Calculated properties

When A15 V3Si is calculated with DFT (PBE), the volume is 13.1 Å³/atom. In experiments on it, the volume is 13.15 Å³/atom (diffraction).